DFT results

formula & space group & case & method & remark & result & measured \\
\hline
YHf2N3 & P-3m1, #164 & - & rev-vdW-DF2 & - & cell volume per atom 12.3 Å3/atom & - \\
NaLi3Sr2Se4 & Cm, #8 & - & LDA & - & cell volume per atom 23.2 Å3/atom & - \\
MnCoIrSn & Pmmm, #47 & - & OFR2 & - & cell volume per atom 14.4 Å3/atom & - \\
sodium tin trichloride & R3c, #161 & - & GGA-PBEsol & - & cell volume per atom 28.2 Å3/atom & - \\
NbCr2C2 & R-3m, #166 & +0.75% [1-100] uniaxial strain & SevenNet-l3i5 (machine-learned potential) & - & cell volume per atom 10.6 Å3/atom & - \\
NbCoNiAl & F-43m, #216 & - & PBEsol+DMFT & - & maximum PM-phase persistent d-shell moment 0.482 μ_B; maximum instantaneous local moment of a d shell 1.721 μ_B; mass enhancement m*/m 1.573 & - \\
SnHg3STe3 & Pmm2, #25 & - & N12 & - & enthalpy of formation -0.06 eV atom⁻¹ & - \\
BaMgPd2Ag2 & P-3m1, #164 & - & HSE & without LO-TO splitting & top zone-centre optical mode 180 cm-1 & - \\
Ti2TaW5 & C2/m, #12 & +1.5% isotropic strain within the (001) plane & GGA-PBEsol & - & softest optical mode frequency at q = 0 (negative if unstable) 125.5 cm-1 & - \\
BaB2HfO6 & R-3, #148 & - & r2SCANh & - & cell volume per atom 12.9 Å3/atom & BaB2HfO6 (R3c): volume = 13.00 Å³/atom (295 K, diffraction) \\
Al7P2As2Sb3 & I-4m2, #119 & - & GGA-PBEsol & - & electron effective mass m* 0.19 m_e & - \\
RbCsCaH4 & I4mm, #107 & - & GGA-PBEsol & - & enthalpy of formation -0.36 eV atom⁻¹ & - \\